Calculated properties

## Zn$_2$Cd$_2$MgTe$_5$ (R3m, #160)
LDA results
enthalpy of formation: -0.46 eV per atom

## AuAl (P4/nmm)
OFR2 results
volume per atom: 16.6 Å³ per atom

## zircon-type HfSiO$_4$
MS1 results
volume per atom: 10.7 Å³ per atom
measured: volume 10.73 Å³/atom (diffraction)

## HfTiAl2 (P4/mmm)
SevenNet-0 (machine-learned potential) results
volume per atom: 17.6 Å³ per atom

## BiInBa$_2$O$_6$ (R$\bar{3}$, #148)
MACE-MPA-0 (machine-learned potential) results
volume per atom: 15.9 Å³ per atom

## Al$_9$Y$_2$Sr (R$\bar{3}$m, #166)
revTPSS results
remark: doubtful: it includes the strain energy of another functional's geometry
enthalpy of formation: -0.34 eV per atom

## AlNaS$_2$ (I$\bar{4}$m2, #119)
OFR2 results
volume per atom: 19.8 Å³ per atom

## V$_4$MoZr (F$\bar{4}$3m, #216)
mBEEF results
volume per atom: 15.1 Å³ per atom

## NiAs-type MgSe, +0.75% biaxial strain in the (0001) plane
HSE06 results
volume per atom: 20.6 Å³ per atom

## anti-CdI2-type Ti$_2$O, +2% uniaxial strain along [1-100], other dimensions held
HSE06 results
average DOS within approximately ±0.2 eV of the Fermi level: 0.251 states/eV per atom
mean Fermi velocity ⟨v$_F$⟩: 5.265 10⁵ m/s
strain energy E$_s$: 5.427 meV per atom
σ$_{uniaxial}$ (tensile > 0): 7.139 GPa

## Cu$_3$Ti (Pm$\bar{3}$m, #221)
EAM (force field) results
ω$_{max}$(Γ) of the simulation cell: 304.9 cm⁻¹

## Zr$_2$SnBaO$_6$ (Imm2, #44)
PBEsol results
orientationally averaged electronic relative permittivity ε$_r$,∞: 5.505
long-wavelength index of refraction (isotropic average): 2.346
lowest optical phonon frequency at Γ (imaginary shown as negative): 17.18 cm⁻¹

## Na2LaBiS4 (P2/m)
DD-r²SCANH results
calculated smallest direct gap: 3.321 eV

## Ga$_2$AgSc (P4/mmm, #123)
HSE06 results
average DOS within approximately ±0.2 eV of the Fermi level: 0.425 states/eV per atom
mean Fermi velocity ⟨v$_F$⟩: 7.659 10⁵ m/s
polycrystalline shear modulus in the Voigt-Reuss-Hill approximation: 46.36 GPa
VRH Young's modulus: 117.7 GPa
elastic stiffness constant C$_{11}$: 132.8 GPa
elastic stiffness constant C$_{12}$: 59.23 GPa

## Hf2GaN (P63/mmc), +0.5% uniaxial strain along [1-100]
PET-OMat-S (machine-learned potential) results
strain energy E$_s$: 0.240 meV per atom
σ$_{uniaxial}$ (tensile > 0): 1.026 GPa

## Ta$_2$AgLiO$_6$ (R3, #146)
r²SCAN+D3(BJ)-ATM results
ω$_{max}$(Γ) of the simulation cell: 924.6 cm⁻¹
alloy formation enthalpy from the R3c parent compounds LiTaO$_3$ and AgTaO$_3$: 28.04 meV per atom